{"formula": "ScCuSTe", "sg": "Pmm2", "case": "ε_[001] = -2%, uniaxial", "xc": "DFT-r2SCAN", "remark": "without LO-TO splitting", "highest Γ-point phonon frequency [cm⁻¹]": 373}
{"formula": "Mg₄ZnO₅", "sg": "I4/m", "xc": "DFT-PBE", "remark": "without LO-TO splitting", "highest Γ-point phonon frequency [cm⁻¹]": 512}
{"formula": "In₂GaAlO₆", "sg": "P6̄m2", "xc": "DFT-PBEsol", "remark": "without LO-TO splitting", "highest Γ-point phonon frequency [cm⁻¹]": 717}
{"formula": "CoAg", "sg": "Cmmm", "xc": "MACE-MPA-0 (machine-learned potential)", "remark": "without LO-TO splitting", "highest Γ-point phonon frequency [cm⁻¹]": 189}
{"formula": "Ga₄Al₂N₅P", "sg": "P3m1", "xc": "MACE-MPA-0 (machine-learned potential)", "remark": "without LO-TO splitting", "highest Γ-point phonon frequency [cm⁻¹]": 682}
{"formula": "InGa5P6", "sg": "Cm", "xc": "PET-OMat-S+D3(BJ) (machine-learned potential)", "remark": "without LO-TO splitting", "highest Γ-point phonon frequency [cm⁻¹]": 383}
{"formula": "MgCd₂ZnO₄", "sg": "R3m", "xc": "SevenNet-0 (machine-learned potential)", "remark": "without LO-TO splitting", "highest Γ-point phonon frequency [cm⁻¹]": 549}
{"formula": "TlAlPAs", "sg": "P3m1", "xc": "DFT-PBE", "remark": "without LO-TO splitting", "highest Γ-point phonon frequency [cm⁻¹]": 353}
{"formula": "HgZnIn₄O₈", "sg": "F4̄3m", "xc": "SevenNet-0 (machine-learned potential)", "remark": "without LO-TO splitting", "highest Γ-point phonon frequency [cm⁻¹]": 562}
{"formula": "WNb₂", "sg": "P3̄m1", "xc": "DFT (LDA)", "remark": "without LO-TO splitting", "highest Γ-point phonon frequency [cm⁻¹]": 229}
{"formula": "Zr₄AlGe", "sg": "P6̄m2", "xc": "PET-OMAD-S (machine-learned potential)", "remark": "without LO-TO splitting", "highest Γ-point phonon frequency [cm⁻¹]": 306}
{"formula": "Zn₂SSe", "sg": "P3m1", "case": "+2% (0001) biaxial strain", "xc": "DFT (LDA)", "remark": "without LO-TO splitting", "highest Γ-point phonon frequency [cm⁻¹]": 314}
{"formula": "Cd5S2SeTe2", "sg": "R3m", "case": "-2.25% uniaxial strain along [0001], other dimensions held", "xc": "Stillinger-Weber (force field)", "remark": "without LO-TO splitting", "highest Γ-point phonon frequency [cm⁻¹]": 356}
{"formula": "cubic Cu₃N", "case": "ε_[001] = -3.6%, uniaxial", "xc": "DFT-r2SCAN", "remark": "without LO-TO splitting", "highest Γ-point phonon frequency [cm⁻¹]": 830, "expt.": "Cu3N (cubic anti-ReO3, Pm-3m): highest zone-centre phonon 629.1 cm⁻¹ (film, FTIR reflectivity and transmissivity)"}
{"formula": "c-BP", "case": "+3% uniaxial deformation along [111], cell otherwise fixed", "xc": "DFT-PBE", "remark": "without LO-TO splitting", "highest Γ-point phonon frequency [cm⁻¹]": 788, "expt.": "unstrained BP (zinc blende, F-43m): highest zone-centre phonon 794 cm⁻¹ (300 K, Raman scattering)"}
{"formula": "TiSi₃C₄", "sg": "P3m1", "xc": "PET-OMat-S (machine-learned potential)", "remark": "without LO-TO splitting", "highest Γ-point phonon frequency [cm⁻¹]": 836}
{"formula": "wurtzite CdSe", "case": "+0.8% (0001) biaxial strain", "xc": "bond-order (force field)", "remark": "without LO-TO splitting", "highest Γ-point phonon frequency [cm⁻¹]": 225}
{"formula": "Hg₂Mg₄Se₃Te₃", "sg": "P3m1", "xc": "r²SCAN+D3(BJ)", "remark": "without LO-TO splitting", "highest Γ-point phonon frequency [cm⁻¹]": 311}
{"formula": "Cd₄Hg₂SSe₅", "sg": "P3m1", "xc": "Stillinger-Weber (force field)", "remark": "without LO-TO splitting", "highest Γ-point phonon frequency [cm⁻¹]": 340}
{"formula": "InGaNAs", "sg": "P3m1", "xc": "PBE+D3", "remark": "without LO-TO splitting", "highest Γ-point phonon frequency [cm⁻¹]": 536}
{"formula": "GaSe", "case": "sheet, -1.2% biaxial strain in its plane", "xc": "MACE-MPA-0+D3(BJ) (machine-learned potential)", "remark": "without LO-TO splitting", "highest Γ-point phonon frequency [cm⁻¹]": 294}
{"formula": "phase III KNO₃", "case": "+3% uniaxial deformation along [11̄00], cell otherwise fixed", "xc": "DFT-PBE", "remark": "without LO-TO splitting", "highest Γ-point phonon frequency [cm⁻¹]": 1340}
{"formula": "perovskite CsCaF₃", "xc": "DFT-r2SCAN", "remark": "without LO-TO splitting", "highest Γ-point phonon frequency [cm⁻¹]": 385}
{"formula": "In₂SeS", "sg": "R3m", "case": "under 6 GPa", "xc": "PBE+D3(BJ)", "remark": "without LO-TO splitting", "highest Γ-point phonon frequency [cm⁻¹]": 291}